Computed values

IrMg2Si2 in P4/mbm, no. 127, neutral silicon vacancy, 40 atoms/cell by PBEsol -> density of states within about 0.4 eV of the Fermi energy 0.248 states/eV per atom
SnGeTe2 in Cm, (010) surface, 10.7 Å film by optPBE-vdW (remark: doubtful: it includes the strain energy of another functional's geometry) -> surface formation energy 0.38 J/m2
S2Se2SnZr in Pmn21, no. 31, atomically thin sheet, N = 2 layers by rVV10 -> VBM depth below vacuum 6.28 eV
P5Sb in P21/m, no. 11 by PBEsol -> E_f 0.07 eV per atom
wurtzite cadmium(II) telluride, selenium substitutional on cadmium, 1-in-18 replacement by mBJ -> calculated widest gap in the density of states around E_F 1.536 eV, calculated ε(lowest unoccupied) − ε(highest occupied) 1.536 eV [expt.: CdTe (wurtzite, P63mc): band gap 1.53 eV (nanostructure, micro-photoluminescence)]
Cr5W(110) surface in C2/m, no. 12, 11.0 Å thick layer by HSE12s -> calculated electronic band gap 0.00 eV
Co2Ni2Ru(100) surface in C2/m, no. 12, 3.6 Å thick layer by HISS -> density of states within about 0.2 eV of the Fermi energy 0.315 states/eV per atom, spin polarisation of the electronic states near the Fermi level -21.47 %, maximum site-projected spin moment 2.121 μB
MgSc3In2 in P-3m1, (10-10) surface, 8.6 Å film by r2SCAN+D3(BJ) -> WF 3.65 eV
ordered Mg0.2Cd0.8Se0.4Te0.6 in Cm, no. 8, neutral cadmium vacancy (next to 3 Se and 1 Te), 30 atoms/cell by r²SCAN -> mean outward relaxation of the nearest neighbours around the defect -0.044 angstrom, maximum host-atom displacement 0.165 angstrom
Ir2Ni in Pnma, (001) surface, 3.9 Å film by HISS -> calculated electronic band gap 0.00 eV
Co4PtRh2(11-20) surface in R3m, no. 160, 5.2 Å thick layer by PBEsol -> surface formation energy 2.55 J/m2
TiTaW2 in P-3m1, neutral Ti-on-W antisite (next to 4 Ta, 3 Ti and 1 W), 36-atom cell by PBEsol -> density of states within about 0.4 eV of the Fermi energy 1.061 states/eV per atom
MoNb2Se6 in C2/m, no. 12, atomically thin sheet, N = 2 layers by rVV10 -> density of states within about 0.2 eV of the Fermi energy 0.332 states/eV per atom
F6FeMgSn(100) surface in C2, no. 5, 7.9 Å thick layer by r²SCAN -> net magnetic moment μ 0.44 Bohr magnetons per atom
NbTaW3 in Fmm2, no. 42 by r²SCAN -> cell length a 3.206 angstrom, length of lattice vector b 4.558 angstrom, c lattice constant 22.70 angstrom, crystallographic density D_x 16.53 g/cc, average nearest-neighbor distance 2.754 angstrom, average nearest-neighbor distance around Nb (CN = 8) 2.794 angstrom
AlCa6Mg5 in Immm, no. 71 by PET-MAD-S 1.6 (machine-learned potential) -> E_f -0.10 eV per atom
ordered GaTe0.125Se0.625S0.25 in P3m1, no. 156, neutral gallium vacancy (site 5 of 8), 48-atom host supercell, chemical potentials taken from the elemental phases by rVV10 -> formation enthalpy 2.17 eV
B2 ScZn in Pm-3m, (110) surface, 14.0 Å film by PBEsol -> density of states within about 0.2 eV of the Fermi energy 1.113 states/eV per atom
Cl6CsLiSn in P312, no. 149 by MACE-MPA-0+D3(BJ) (machine-learned potential) -> second-order elastic constant C44 6.91 GPa, Poisson's ratio (Voigt–Reuss–Hill average) 0.306, longitudinal wave velocity of the polycrystalline aggregate 2.904 km s⁻¹, aggregate shear-wave velocity V_S 1.535 km s⁻¹, elastic-constant Debye temperature T_D 161.1 K
InZr5 in P-62m, no. 189, molybdenum substitutional on zirconium (next to 2 In and 10 Zr), 1-in-30 replacement by mBEEF -> density of states within about 0.4 eV of the Fermi energy 0.985 states/eV per atom
ordered LaHf0.5Zr0.5Pt(001) surface in Ibam, no. 72, 4.7 Å thick layer by HSE06 -> calculated electronic band gap 0.00 eV
Al3Mg3RhSi2 in P-62m, no. 189 by HSE06 -> calculated electronic band gap 0.00 eV
MoN3Ta2 in Pmc21, no. 26, neutral nitrogen vacancy (next to 5 Ta), 24 atoms/cell by PBEsol -> density of states within about 0.4 eV of the Fermi energy 0.500 states/eV per atom
B2F8Sr in C2/m, no. 12, zinc substitutional on boron, 1-in-8 replacement by r²SCAN -> substitution energy 6.40 eV
Au9CuIn2 in P4/mmm, no. 123, neutral antisite indium on the gold sublattice (site 4 of 4), 24-atom host supercell, chemical potentials taken from the elemental phases by r2SCAN+SOC (remark: doubtful: it includes the strain energy of another functional's geometry) -> formation enthalpy -0.04 eV
C3Nb5Ti in R3, no. 146, neutral niobium vacancy (site 3 of 3), 36 atoms/cell by PBEsol -> density of states within about 0.4 eV of the Fermi energy 0.650 states/eV per atom
MoPt3Pd3 in P63/m by PET-OMAD-S (machine-learned potential) -> polycrystalline shear modulus in the Voigt-Reuss-Hill approximation 75.25 GPa, Young's modulus (Voigt–Reuss–Hill average) 204.9 GPa, second-order elastic constant C11 356.1 GPa, second-order elastic constant C12 201.2 GPa, second-order elastic constant C13 175.0 GPa, second-order elastic constant C33 403.0 GPa
C4MoTiZr2 in R3m, no. 160, neutral zirconium vacancy (site 2 of 2), 32-atom host supercell, chemical potentials taken from the elemental phases by PBEsol -> formation enthalpy 7.73 eV
skutterudite rhodium triphosphide, iron substitutional on rhodium, 1-in-8 replacement by PBEsol -> substitution energy 0.38 eV
AsCl6Li2Rb in R-3, no. 148 by LAK -> m_e* 1.23 m_0
CuNiZr4 in I422, no. 97, tantalum substitutional on zirconium, 1-in-16 replacement by LDA -> density of states within about 0.4 eV of the Fermi energy 1.191 states/eV per atom
AlCaPt2Si(100) surface in P4/nmm, no. 129, 12.4 Å thick layer by HSE12 -> density of states within about 0.2 eV of the Fermi energy 0.367 states/eV per atom